Simulation summary

Compound & Symmetry & Case & Theory & Remark & Result & measured \\
\hline
Sb(BF$_{4}$)F$_{4}$ & P2$_{1}$/c & - & r2SCAN+rVV10 & - & G 13 GPa; modulus of elasticity 29 GPa & - \\
Ag$_{2}$CdSiTeS$_{3}$ & Cm & - & HSE06 & - & computed band gap 1.5 eV & - \\
Sc$_{2}$Ni$_{2}$Ge$_{3}$ & Cmcm & - & r²SCAN & - & bulk elastic modulus 126 GPa & - \\
HgZn$_{2}$Te$_{3}$ & Cc & - & r2SCAN+rVV10 & - & cell volume per atom 30 Å3/atom & - \\
Sr$_{3}$Ga$_{2}$O$_{6}$ & P1 & - & r2SCAN+rVV10 & - & computed direct band gap 3.46 eV & - \\
fcc Li (100) & - & - & RPBE & - & adsorption energy of atomic hydrogen at the GGA-RPBE level -0.57 eV; energy of adsorption of OH (GGA-RPBE) -2.06 eV; H adsorption energy minus OH adsorption energy (RPBE) 1.49 eV & - \\
HoMn2Ge2 & I4/mmm & - & r²SCAN & - & E$_{f}$ -0.6 eV/atom & - \\
LaYMg$_{6}$ (01$\bar{1}$8) & R$\bar{3}$m & - & r²SCAN & on (01−18), nearest to La & E$_{a}$(H$_{2}$* dissociation, r2SCAN) 0.06 eV; H$_{2}$ dissociation TS energy (r2SCAN) -0.18 eV & - \\
KLaTe$_{4}$ & P4/nbm & - & r²SCAN & - & G 16 GPa; modulus of elasticity 39 GPa & - \\
YNi4Al & Cmmm & - & r²SCAN & - & E$_{f}$ -0.5 eV/atom & - \\
TaSe & R$\bar{3}$m & - & r2SCAN+D4 & - & E$_{f}$ -0.7 eV/atom & - \\
Sc$_{6}$Mg$_{5}$Hg & Cmmm & - & r2SCAN+rVV10 & - & D$_{calc}$ 3.63 g/cm^3; energy relative to competing phases 16 meV/atom; cohesive energy per atom 3.05 eV/atom; density of states at the Fermi level 0.91 per eV per atom & - \\
Ba$_{15}$TiP$_{48}$ & P1 & - & r2SCAN+rVV10 & the magnetic order is undecided & magnetic moment per atom 0.0 μB/atom & - \\
Li$_{4}$Sr$_{3}$Si$_{2}$N$_{6}$ & C2/m & - & HSE06 & - & computed band gap 3.2 eV & - \\
SrBi6V4O20 & P-1 & - & r2SCAN+U & - & computed direct band gap 3.26 eV & - \\
L12 TiAl3 & Pm-3m & pH: 7 & a Pourbaix diagram (r2SCAN, with tabulated energies of ions and oxides) & - & energy above the Pourbaix hull at pH = 7 and E = 1.23 V 8.08 eV/atom; fraction of atoms, not counting oxygen and hydrogen, that pass into solution or the gas phase at pH 7 and a potential of 1.23 V 0.00 %; Pilling–Bedworth ratio for the O-containing solids formed at pH 7 and 1.23 V 2.8 & - \\
Na2GeS3 & P21/c & - & HSE06 & - & computed direct band gap 3.66 eV; computed E$_{g}$ (with SOC) 3.65 eV; D$_{calc}$ 2.48 g/cm^3; energy relative to competing phases -11 meV/atom & density 2.51 g/cm³ (monoclinic) \\
Y$_{2}$B$_{4}$C (112) & Immm & sites: 1 & RPA, on RPBE's structures & - & E$_{ads}$(O) from the RPA -2.64 eV & - \\
Heusler Fe$_{2}$TiSi (110) & - & - & HSE06, as a correction to r2SCAN+rVV10 & - & ionisation energy calculated with HSE06 4.66 eV; depth of the HSE06 conduction band minimum below the vacuum level 2.73 eV & - \\
L12 TiZn$_{3}$ (111) & Pm$\bar{3}$m & - & the study of adsorption in HSE06+D4 (starting from r2SCAN's structures) & - & H adsorption energy (HSE06+D4) -0.48 eV & - \\
La4Ir6O19 & I23 & - & r²SCAN & - & magnetic moment per atom 0.1 μB/atom & - \\
SrIr$_{2}$Ge$_{2}$ (103) & I4/mmm & - & LDA & - & γ$_{surf}$ 1.4 J/m² & - \\
Hf$_{3}$AlN (130) & Cmcm & - & r²SCAN & - & E$_{ad}$ (intact H$_{2}$O, r2SCAN) -1.03 eV & - \\
Li2GeF6 & P42/mnm & - & r²SCAN & - & dimensionless Fröhlich parameter α (electrons) 4.19; large-polaron binding energy E$_{p}$ (electrons) 307.2 meV; large-polaron mass m$_{pol}$ (electrons) 2.303 m0; Fröhlich polaron coupling constant α$_{h}$ of valence-band holes 8.78; ε$_{∞}$ (polaron model input) 2.06; total (electronic + ionic) dielectric constant used for polaron modeling 6.1 & - \\